V10Sn3Si3 (space group P-62m), -2.4% biaxial strain in the (10-10) plane by PET-OMAD-S (machine-learned potential) => V/N 14.3 Å³ per atom
ilmenite-type magnesium metagermanate, +0.75% strain applied along the [11-20] axis by DFT-LDA => V/N 9.5 Å³ per atom; vs experiment: unstrained MgGeO3 (R-3): volume 9.67 Å³/atom (diffraction)